Computed values

MACE-MPA-0 (machine-learned potential) predicts that Mn3Fe8Si5 (Pm-3m, No. 221) has an incompressibility of 191 GPa.

hybrid DFT (HSE06) gives the (100) surface of Cs2SnHg2Te4 (C2/m) (8.1 Å film) a specific surface energy of 0.1 J/m².

DFT-PBEsol predicts that the (010) face of SrAgAl2Si (Imm2, No. 44) (8.8 Å thick film) has a specific surface energy of 1.0 J/m².

v2-sregTM gives BeSnSb2 (I-42d) a theoretical direct band gap of 0.444 eV.

hybrid DFT (HSE06) gives the (001) face of Mg2BN2Br (C2/c, No. 15) (12.2 Å thick film) an electron affinity χ of 2.4 eV.

rMS-RPBEl predicts that the neutral V_Tl defect (site 2 of 2) in RbLaTl2I6 (R3, No. 146) (30-atom host supercell) has a M_tot per cell of 1 μB and a maximum site-projected spin moment of 0.088 μB.

hybrid DFT (HSE06) gives the Ge_P defect (site 1 of 6) in In4Al3P6Sb (P1, No. 1) (on 1 of 12 sublattice sites) a theoretical widest DOS gap near the Fermi level E_F of 1.457 eV and a theoretical occupied-unoccupied gap of 0.000 eV.

hybrid DFT (HSE06) gives the (100) face of SrCuIn3 (I4mm, No. 107) (9.0 Å thick film) (remark: doubtful: it includes the strain energy of another functional's geometry) a specific surface energy of 0.7 J/m².

r2SCAN+D3(BJ) gives the Si_As defect (site 2 of 3) in SrPt4As6 (C2/c, No. 15) (on 1 of 24 sublattice sites) a ΔE_sub of 0.6 eV.

hybrid DFT (HSE06) gives the (100) face of CsK2AsO4 (I-42m, No. 121) (12.7 Å thick film) an ionisation energy of 6.1 eV.

DFT-PBEsol predicts that the (0001) face of Ta2MoCo9 (P-3m1, No. 164) (12.4 Å thick film) has a DOS near E_F (about ±0.2 eV) of 1.265 states/eV per atom.

r2SCAN+SOC gives the Na_Zr defect in B33 ZrAl (on 1 of 12 sublattice sites) (remark: doubtful: it includes the strain energy of another functional's geometry) a ΔE_sub of 2.5 eV.

As measured, Pt (Fm-3m) has a work function of 5.65 eV (photoelectric effect and contact potential difference). DFT-PBEsol gives the (10-11) surface of Pt (P63/mmc) (8.6 Å film) a work function of 5.7 eV.

DFT (r2SCAN) predicts that the (110) face of Mg3Sc4Rh (P4/mmm, No. 123) (6.9 Å thick film) has a specific surface energy of 1.2 J/m².

DFT (LDA) gives an ultrathin sheet of ordered In0.5Ga0.5S (P6_3mc, No. 186) (layer count 3) a theoretical direct band gap of 1.016 eV.

SevenNet-0 (machine-learned potential) gives LuAlH6 (Fm-3m, No. 225) a cell volume per atom of 13 Å^3/atom.